At the DFT-PBEsol level, tetragonal FePt2Pd (P4/mmm) (remark: not the ground state) shows a C12 of 211.4 GPa, a C13 of 190.6 GPa, a C33 of 307.7 GPa, a C44 of 109.2 GPa, a largest on-site spin moment of 3.205 μ_B and an isotropic Poisson ratio (VRH) of 0.335. At the DFT-PBEsol level, cubic MnS (Fm-3m) (remark: not the ground state) shows a volume of 15.2 Å³ per atom. When MnS (Fm-3m) is measured, the volume is 17.82 Å³/atom (diffraction). At the PBE0 level, tetragonal SrSnO3 (I4/mcm) shows a computed energy gap of 4.17 eV. As measured, SrSnO3 (perovskite, Pnma) has an optical gap of 4.06 eV. At the DFT-PBE level, hexagonal NiSbS2Te2 (P-6m2) shows a DOS within ~0.2 eV of E_F of 0.534 states/eV per atom. According to HSE06@PBE, rhombohedral NaHF2 (R-3m) has a computed min. direct gap of 8.991 eV. At the MACE-MPA-0 (machine-learned potential) level, ReO3 (P6322) (+3% biaxial strain in the (0001) plane, other dimensions held) (remark: without LO-TO splitting) shows a top zone-centre optical mode of 793 cm⁻¹. According to DFT-PBEsol, rhombohedral ScBi2FeO6 (R3) has a unit cell dimension a of 5.644 Å, a cell length c of 14.07 Å, a D_calc of 7.891 g/cm3, a mean nearest-neighbor separation of 2.060 Å, a minimum first-shell distance around Bi of 2.289 Å and a maximum first-shell Bi–neighbour separation r_max of 2.484 Å. According to DFT-PBE, monoclinic Li2ZrO3 (C2/c) (-3% biaxial strain in the (001) plane) has a maximum first-shell Li–neighbour separation r_max of 2.321 Å and an ε_zz (z normal to the (001) plane) of 1.228 %. At the DFT-r2SCAN level, hexagonal ThRu3Si2 (P6/mmm) shows an enthalpy of formation of -0.78 eV atom⁻¹. According to DFT-r2SCAN, trigonal TaWAl10 (P312) (+2.4% uniaxial strain along [11-20]) has a volume of 15.7 Å³ per atom. According to DFT-PBE, tetragonal BaReBi2 (I-4m2) has a DOS within ~0.2 eV of E_F of 0.818 states/eV per atom. According to DFT-PBE, cubic Cr4Os2B (Fd-3m) has a largest on-site spin moment of 0.000 μ_B. At the DFT-PBEsol level, M'-YTaO4 (+2% biaxial strain in the (100) plane) shows a unit cell dimension a of 5.038 Å, a b-axis length of 5.530 Å, a cell length c of 5.392 Å, a D_calc of 7.434 g/cm3, a mean nearest-neighbor separation of 1.984 Å and a minimum first-shell distance around O of 1.878 Å. In experiments on YTaO4 (M' monoclinic, P2/c), the density is 7.55 g/cm³ (lightly doped phosphor). In experiments on YTaO4 (P2/c), a = 5.109, c = 5.296 Å (powder, synchrotron X-ray diffraction, on the paper's own axes). At the PET-OMat-S (machine-learned potential) level, Sr4SSe3 (R-3m) (-0.5% uniaxial strain along [11-20]) shows a volume of 30.3 Å³ per atom. At the DFT-r2SCAN level, orthorhombic W2IrPt (Pmm2) (+1% uniaxial strain along [010]) shows a unit cell dimension a of 2.754 Å, a b-axis length of 4.516 Å, a cell length c of 4.882 Å, a D_calc of 20.65 g/cm3, a mean nearest-neighbor separation of 2.754 Å and a minimum first-shell distance around Ir of 2.754 Å. According to MACE-MPA-0 (machine-learned potential), rhombohedral ScBN2 (R3m) has an enthalpy of formation of -0.74 eV atom⁻¹. According to DFT-PBEsol, hcp Mg (+2% biaxial strain in the (0001) plane) has a unit cell dimension a of 3.252 Å, a cell length c of 5.058 Å, a D_calc of 1.742 g/cm3, a mean nearest-neighbor separation of 3.150 Å, a minimum first-shell distance around Mg of 3.150 Å and a maximum first-shell Mg–neighbour separation r_max of 3.252 Å. Measurements on unstrained Mg (HCP, P63/mmc) find a density of 1.74 g/cm³ (298 K). Measurements on unstrained Mg (hcp, P63/mmc) find a = 3.209, c = 5.211 Å. According to DFT-PBEsol, TaNbMo2C2 (P3m1) (P3m1 order with 30% unlike pairs) has a DOS within ~0.4 eV of E_F of 0.379 states/eV per atom. According to DFT-PBE, tetragonal SnHfO2S (P4/mmm) (at 2 GPa) has a volume of 17.3 Å³ per atom. At the DFT-r2SCAN level, orthorhombic MgVPBr (Pmm2) shows a DOS within ~0.2 eV of E_F of 0.390 states/eV per atom, a mean magnitude of the group velocity on the Fermi surface of 3.370 10⁵ m/s, a spin polarization near E_F of 96.11 % and a largest on-site spin moment of 2.531 μ_B. According to DFT-PBE, hexagonal Ca3TiCAs2 (P-6m2) (at 2 GPa) (remark: not the ground state) has a unit cell dimension a of 3.756 Å, a cell length c of 12.86 Å, a D_calc of 3.487 g/cm3, a mean nearest-neighbor separation of 2.600 Å, a minimum first-shell distance around Ca of 2.631 Å and a maximum first-shell Ca–neighbour separation r_max of 2.934 Å. At the DFT-PBEsol level, monoclinic RuNiSi2 (P2_1) (-3% uniaxial strain along [001]) (remark: without LO-TO splitting) shows a top zone-centre optical mode of 445 cm⁻¹. According to PET-OMat-S (machine-learned potential), SnSi7C8 (P3m1) has an enthalpy of formation of -0.06 eV atom⁻¹. At the DFT-PBEsol level, monoclinic Fe3Co2Ni2 (Cm) shows a unit cell dimension a of 8.393 Å, a b-axis length of 3.955 Å, a cell length c of 4.608 Å, a D_calc of 8.793 g/cm3, a mean nearest-neighbor separation of 2.374 Å and a cell angle beta (conventional cell) of 95.98 deg.